Computed values

compound  space group  observed  theory  result
LiBeSb  P6_3mc, hexagonal  -  hybrid DFT (HSE06)  calculated least direct gap 2.15 eV; calculated band gap with spin-orbit coupling 1.29 eV
AlH3  Fd-3m  AlH3 (R-3c): optical gap 3.72 eV (powder, UV-vis diffuse reflectance absorption edge), density 1.48 g/cm³  hybrid DFT (HSE06)  calculated least direct gap 4.55 eV; density 1.09 g/cm³; energy above competing phases -41 meV/atom
Ca2MnTiO6  P2_1/c, monoclinic  -  hybrid DFT (HSE06)  calculated least direct gap 3.20 eV
CuGa3Te5  P2_13, cubic  -  hybrid DFT (HSE06)  calculated least direct gap 1.64 eV